DFT results

With PBE0, we obtain for Al7P2As2Sb3 (space group R3m) a theoretical smallest direct gap of 1.806 eV. With mBJ, we obtain for IrN2 (space group P21/c) (+1.5% uniaxial strain along [100], other dimensions held) a theoretical smallest direct gap of 1.249 eV. Calculations on Na2ZnPbSeS3 (space group Cm) with B1WC yield a theoretical smallest direct gap of 1.313 eV. Calculations on ordered Mg0.25Cd0.75Te (space group P3m1) with RS-DDH yield a theoretical smallest direct gap of 1.913 eV. With HSE06, we obtain for AgCuHgGeSe4 (space group I-4) (+1% biaxial strain in the (100) plane) a theoretical smallest direct gap of 0.385 eV. Experiment gives SnPb2Se3 (alloy, Fm-3m) a band gap of 0.1 eV (film, doped, 2 K, infrared Landau-level magneto-spectroscopy). With HSE06, we obtain for SnPb2Se3 (space group P-3m1) a theoretical smallest direct gap of 0.390 eV. With r2SCAN0, we obtain for Sc2SSe2 (space group Immm) a theoretical smallest direct gap of 2.861 eV. Calculations on Na2S3 (space group Fdd2) with PBE0-1/3 yield a theoretical smallest direct gap of 4.343 eV. Calculations on KNa4CuO2Se (space group P4/mmm) (+3% uniaxial deformation along [001]) with PBEsol yield a theoretical smallest direct gap of 1.483 eV. With HSE06, we obtain for BaSrBi2O2Te3 (space group Cm) a theoretical smallest direct gap of 1.728 eV. Calculations on In3AlP2As2 (space group P3m1) with r²SCAN yield a theoretical smallest direct gap of 0.860 eV. With HSE06, we obtain for Lu2Al2GaN5 (space group R-3m) (-3.6% uniaxial strain along [1-100]) a theoretical smallest direct gap of 2.894 eV. With HSE12s, we obtain for Sc3AlN4 (space group I4/mmm) (at 5 GPa) a theoretical smallest direct gap of 1.538 eV. Calculations on double perovskite LiBa2ReO6 with SCAN yield a theoretical smallest direct gap of 2.253 eV. Calculations on 9R perovskite barium metasilicate (biaxially strained by -1.2% in the (11-20) plane) with HSE06 yield a theoretical smallest direct gap of 5.759 eV. With PBEsol, we obtain for HgMg3Se3Te (space group P3m1) (+2.4% biaxial strain in the (11-20) plane) a theoretical smallest direct gap of 0.240 eV.